DFT results

At the PBE level, N-phase sodium niobate shows an average volume per atom of 12.4 Å³ per atom. In experiments on NaNbO3 (R3c), the volume is 11.93 Å³/atom (84 K, diffraction).

At the PBEsol level, FeCo2Ni4Zn in Pmm2 shows an average volume per atom of 10.7 Å³ per atom.

According to SevenNet-l3i5 (machine-learned potential), ordered Sn0.5Si0.5O2 in F-43m, cubic has an average volume per atom of 22.8 Å³ per atom.

At the MACE-MPA-0 (machine-learned potential) level, Ba2CeTiO6 in P4/mmm, tetragonal shows an average volume per atom of 15.4 Å³ per atom.

According to PBE, ordered Si0.5Ge0.5 in P3m1, trigonal has an average volume per atom of 22.0 Å³ per atom.

According to PET-OMat-S (machine-learned potential), ordered Ti2Ge0.5Si0.5 in P-6m2, hexagonal has an average volume per atom of 15.5 Å³ per atom.

According to PBEsol, In2GaAs3 in P3m1, trigonal has an average volume per atom of 26.4 Å³ per atom.

According to PBE, Nb3Al5 in Pmmm, orthorhombic has an average volume per atom of 16.4 Å³ per atom.

At the PBEsol level, B2Al3P4As in R3m, rhombohedral shows an average volume per atom of 17.2 Å³ per atom.

At the PBE level, Hg2AuBi in F-43m shows an average volume per atom of 24.6 Å³ per atom.

According to PBE+U, V2RhMoO8 in C2/m, monoclinic has an average volume per atom of 12.4 Å³ per atom.

At the PET-MAD-S 1.6 (machine-learned potential) level, ordered In0.5Al0.5Sb in Cm, monoclinic (under biaxial strain of -0.75% in the (010) plane) shows an average volume per atom of 31.8 Å³ per atom.